Calculations on the alpha-PbO2-type GeO2 (0 2 1) surface (space group #60) with r2SCAN+rVV10 (remark: about 0.6 eV less on a face of like energy) yield an E_vac − E_VBM (semilocal DFT) of 8.80 eV and an electron affinity at the semilocal level of 5.91 eV. Calculations on BaGe2 (space group Pnma) with r²SCAN yield an average volume per atom of 30.6 A^3/atom. Experiment gives BaGe2 (I41/amd) a volume of 27.76 Å³/atom (diffraction). With r2SCAN+D4, we obtain for Ho2Te3 (space group #12) a formation enthalpy of -1.61 eV per atom. With r²SCAN, we obtain for LiNi4Ga3Rh4O16 (space group #115) an average volume per atom of 10.4 A^3/atom. With r2SCAN-L, we obtain for TiRh3Al2 (space group #65) a net magnetization of 0.00 Bohr magnetons per atom. Calculations on Sc2Ta3Hg2C4 (space group #164) with r²SCAN yield a shear modulus G of 69 GPa and a Young's modulus E of 180 GPa. Calculations on La3CuS5 (space group #62) with r²SCAN yield a mass per unit volume of 5.12 g/cm3, a formation energy with respect to competing phases of 18 meV/atom and an E_coh per atom of 5.52 eV per atom. With HSE, we obtain for Ba2GaTaO6 (space group #225) a calculated minimum vertical gap between the valence and conduction bands of 5.52 eV. With r²SCAN, we obtain for Ru4Zn2Si3 (space group #123) a formation enthalpy of -0.49 eV per atom. Calculations on Ca2YCuS4 (space group #62) with r²SCAN yield a mass per unit volume of 3.33 g/cm3, a formation energy with respect to competing phases of 51 meV/atom and an E_coh per atom of 4.99 eV per atom. With r²SCAN, we obtain for Ti2WC3 (space group #194) (spin-restricted) a mass per unit volume of 8.39 g/cm3, an E_coh per atom of 7.28 eV per atom and a D(EF) of 0.308 per eV per atom. With a search for surface states (r2SCAN), we obtain for Cu2BeSnSe4 (space group I-4) (remark: may differ on a face or cut of like energy) a calculated energy range of the band gap covered by surface states of 0.56 eV.